DFT results

Compound, Space group, Theory, Remark, Result, expt.
YFe3, "R-3m, No. 166", optB86b-vdW, -, total magnetic moment per atom 1.29 μB/atom, saturation moment per atom = 1.25 μB
ThCr2Si2-type BaPd2As2, I4/mmm, rVV10, -, formation energy from the elements -0.73 eV atom⁻¹, -
monoclinic ZrO2, -, PBEsol, -, formation energy from the elements -3.52 eV atom⁻¹, "formation enthalpy = -1100.6 kJ/mol (monoclinic, 298 K)"
monoclinic Ga2O3, -, r2SCAN, -, formation energy from the elements -2.07 eV atom⁻¹, "formation enthalpy = -1089 kJ/mol (298 K, Kubaschewski thermochemical tables)"
ferberite (FeWO4), "P2/c, No. 13", HSE06+D3, D3 may have made this false; in its own antiferromagnetic order, total magnetic moment per atom 0.00 μB/atom, -
galaxite (MnAl2O4), -, PBE+D3, D3 may have made this false, C33 262 GPa; C44 90.7 GPa; C66 90.7 GPa, "C44 = 124.9 GPa (single crystal, Brillouin scattering)"
CeNiC2, "Amm2, No. 38", r²SCAN0, -, μ_spin(Ce) 0.98 μ_B, "ordered moment = 0.25 μB (orthorhombic CeNiC2 type, for Ce, neutron diffraction)"
MnSiO3 clinopyroxene, -, r²SCAN+rVV10, -, μ_spin(Mn) 4.17 μ_B, -
rocksalt AgBr, -, optB88-vdW, -, lattice parameter a 5.802 angstrom, "a = 5.77 Å (sodium chloride structure, 298 K)"
cubic Li2S, -, PBEsol, -, "computed smallest direct band-gap energy Eg,dir 4.22 eV", -
chalcopyrite AgGaSe2, -, HSE06, -, formation energy from the elements -0.58 eV atom⁻¹, "formation enthalpy = -239.4 kJ/mol, or -0.6203 eV/atom (298 K, EMF)"
alpha-KHF2, -, r2SCAN, -, volume per atom 13.2 Å^3/atom, volume = 13.68 Å³/atom (diffraction)
Pd2MnSn, "Fm-3m, No. 225", r²SCAN+rVV10, -, volume per atom 16.1 Å^3/atom, volume = 16.25 Å³/atom (diffraction)
Ba3InS4Cl, I4/mcm, SCAN, -, formation energy from the elements -2.11 eV atom⁻¹, -
K2SiO3, P21/c, PBE+D3, -, lattice parameter a 6.270 angstrom; lattice parameter b 12.791 angstrom; lattice parameter c 15.736 angstrom; beta 107.36 °, -
lawrencite (FeCl2), R-3m, "MACE-MPA-0 (a learned potential that was trained on PBE), at its own relaxed structure and not DFT's", -, formation energy from the elements -0.71 eV atom⁻¹, formation enthalpy = -342 kJ/mol (trigonal)
Li2B4O7, "I4_1cd, No. 110", PBE+D3, -, ion-clamped dielectric constant 2.62, -
AlCl3, "C2/m, No. 12", HSEsol, -, computed band gap Eg 6.88 eV, -
cubic ZnS, -, BEEF-vdW, -, longitudinal sound speed 5.28 km/s; shear-wave speed 2.88 km/s; Debye temperature 346 K, "longitudinal speed of sound = 5.36 km/s (sphalerite), transverse speed of sound = 2.776 km/s (295 K, Voigt-Reuss-Hill average of measured elastic constants), Debye temperature = 352 K (sphalerite, 77 K)"
1T-ZrSe2, "P-3m1, No. 164", PBEsol, without LO-TO splitting, highest-frequency Γ mode without LO–TO splitting 247 cm⁻¹, -
NaSc(SeO3)2, Pnma, LAK, -, volume per atom 14.5 Å^3/atom, "volume = 14.24 Å³/atom (298 K, diffraction)"
tetragonal BiOI, P4/nmm, LAK, -, lattice parameter a 4.067 angstrom; lattice parameter c 9.677 angstrom, "a = 4.018, c = 9.168 Å (tetragonal)"
Zr5Ge3, "P6_3/mcm, No. 193", r²SCAN+rVV10, -, formation energy from the elements -0.90 eV atom⁻¹, -
NaNO2, "Imm2, No. 44", PBE+D3, -, volume per atom 13.3 Å^3/atom, volume = 13.92 Å³/atom (diffraction)